Computed values

Task: estimate the HSE06@PBE result for indium(II) sulfide in No. 140 (uniaxial [001] strain of +0.75%).
Answer: theoretical E_g^dir 0.805 eV
As measured, unstrained InS (Pnnm) has a smallest direct gap of 2.44 eV (single crystal, 300 K, optical measurements).

Task: estimate the PET-MAD-S 1.6 (machine-learned potential) result for PbSi5C6 in No. 156.
Answer: polycrystalline shear modulus in the Voigt-Reuss-Hill approximation 136.9 GPa, E_Hill 329.0 GPa, elastic stiffness coefficient c11 393.6 GPa, elastic stiffness coefficient c12 98.37 GPa, elastic stiffness coefficient c13 62.42 GPa and elastic stiffness coefficient c33 419.7 GPa